[r2SCAN meta-GGA] tetragonal LaAl4 (I4/mmm, #139): N(E) within ~0.2 eV of E_F = 0.483 states/eV per atom, melting point = 1400 K; vs lab value: melting point 1222 °C, or 1495 K (β, incongruent)
[MS2] zinc-blende gallium antimonide (F-43m, #216): polycrystalline shear modulus in the Voigt-Reuss-Hill approximation = 33.03 GPa, Hill-averaged Young's modulus = 82.51 GPa, C11 = 85.83 GPa, C12 = 39.29 GPa, C44 = 41.77 GPa; vs lab value: shear modulus 34.2 GPa (isotropic average of measured elastic constants), Young's modulus 85 GPa (polycrystal, 298 K), C11 88.4 GPa (at 298 K, from ultrasonic wave velocities), C12 40.3 GPa (at 298 K, from ultrasonic wave velocities), C44 43.2 GPa (zinc blende, 300 K)